GGA-PBE predicts that NaLiAl$_{2}$Se$_{4}$ in P4/mmm, #123 has a density of 4.215 g/cm³, a mean distance to the nearest neighbour of 2.629 Å, a lattice constant a of 5.473 Å, a lattice constant c of 5.258 Å and a mean distance from the Al site to its 6 nearest neighbours of 2.701 Å.

As measured, WB (I41/amd) has a density of 16 g/cm³ (α, tetragonal, theoretical density) and a = 3.115, c = 16.93 Å (α, MoB type). GGA-PBE gives alpha-tungsten monoboride a density of 15.43 g/cm³, a mean distance to the nearest neighbour of 2.110 Å, a lattice constant a of 3.142 Å, a lattice constant c of 16.98 Å and a mean distance from the W site to its 7 nearest neighbours of 2.358 Å.

GGA-PBE gives TiWN$_{2}$ in R$\bar{3}$m, #166 a density of 10.90 g/cm³, a mean distance to the nearest neighbour of 2.131 Å, a lattice constant a of 3.007 Å, a lattice constant c of 15.15 Å and a mean distance from the W site to its 6 nearest neighbours of 2.179 Å.

GGA-PBEsol gives PtAg in P6$_{3}$/mmc, #194 a density of 16.09 g/cm³, a mean distance to the nearest neighbour of 2.770 Å, a lattice constant a of 2.770 Å, a lattice constant c of 9.411 Å and a mean distance from the Pt site to its 12 nearest neighbours of 2.807 Å.

rev-vdW-DF2 predicts that Ga$_{3}$ScB$_{2}$N$_{6}$ in P3m1, #156 has a density of 4.653 g/cm³, a mean distance to the nearest neighbour of 1.824 Å, a lattice constant a of 2.962 Å, a lattice constant c of 16.90 Å and a mean distance from the Sc site to its 4 nearest neighbours of 2.074 Å.

GGA-PBE gives SnSi3O8 in Pmmm a density of 4.978 g/cm³ and a mean distance to the nearest neighbour of 1.816 Å.

GGA-PBE gives Y$_{2}$InN$_{3}$ in Immm, #71 a density of 6.509 g/cm³, a mean distance to the nearest neighbour of 2.411 Å, a lattice constant a of 3.441 Å, a lattice constant b of 4.882 Å, a lattice constant c of 10.16 Å and a mean distance from the Y site to its 6 nearest neighbours of 2.419 Å.

As measured, CuGaS2 (gallite, I-42d) has a density of 4.35 g/cm³ (calculated from X-ray cell). GGA-PBEsol predicts that CuGaS2 in P3m1 has a density of 4.427 g/cm³, a mean distance to the nearest neighbour of 2.232 Å, a lattice constant a of 3.733 Å, a lattice constant c of 6.137 Å and a mean distance from the S site to its 4 nearest neighbours of 2.297 Å.

r²SCAN gives HfSn3Se8 in Pm-3m a density of 6.313 g/cm³, a mean distance to the nearest neighbour of 2.825 Å, a lattice constant a of 6.745 Å and a mean distance from the Sn site to its 8 nearest neighbours of 2.972 Å.

GGA-PBEsol predicts that ZrMnSi$_{2}$ in Pmn2$_{1}$, #31 has a density of 5.881 g/cm³, a mean distance to the nearest neighbour of 2.450 Å, a lattice constant a of 3.830 Å, a lattice constant b of 5.989 Å, a lattice constant c of 4.981 Å and a mean distance from the Zr site to its 15 nearest neighbours of 3.001 Å.

In the lab, YSn3 (Pm-3m) shows a = 4.667 Å (experimental value quoted from Kawashima et al.). DFT-LDA predicts that YSn$_{3}$ in Pm$\bar{3}$m, #221 has a density of 7.579 g/cm³, a mean distance to the nearest neighbour of 3.255 Å, a lattice constant a of 4.603 Å and a mean distance from the Sn site to its 12 nearest neighbours of 3.255 Å.

r²SCAN gives Ir$_{2}$CoPtAl$_{4}$ in Cmmm, #65 a density of 11.72 g/cm³, a mean distance to the nearest neighbour of 2.543 Å, a lattice constant a of 5.927 Å, a lattice constant b of 11.95 Å, a lattice constant c of 2.988 Å and a mean distance from the Ir site to its 14 nearest neighbours of 2.762 Å.

GGA-PBEsol gives KLaHfPbO$_{6}$ in F$\bar{4}$3m, #216 a density of 7.669 g/cm³, a lattice constant a of 8.298 Å and a mean distance from the Pb site to its 6 nearest neighbours of 2.109 Å.

GGA-PBE predicts that Y$_{3}$TlZnP$_{4}$ in P$\bar{4}$3m, #215 ((001) biaxial strain, ε = -0.8%) has a density of 4.048 g/cm³, a mean distance to the nearest neighbour of 2.637 Å, a shortest distance from Zn to its first shell of neighbours of 2.495 Å, a longest distance from Zn to its first shell of neighbours of 2.495 Å and a strain normal to the (001) plane of 0.797 %.

GGA-PBEsol predicts that orthorhombic MoNbTaSi6 in P222_1, #17 (P2221 ordered phase, 0% dissimilar pairs) has a density of 7.088 g/cm³, a mean distance to the nearest neighbour of 2.554 Å, a lattice constant a of 6.541 Å, a lattice constant b of 8.156 Å and a lattice constant c of 4.729 Å.

Experiment gives PbTiO3 (Pm-3m) a = 3.96 Å (cubic perovskite). Experiment gives PbTiO3 (P4mm) a density of 7.9 g/cm³ (single crystal). GGA-PBEsol gives cubic perovskite lead titanium oxide a density of 8.354 g/cm³, a mean distance to the nearest neighbour of 2.122 Å, a lattice constant a of 3.920 Å and a mean distance from the Pb site to its 12 nearest neighbours of 2.772 Å.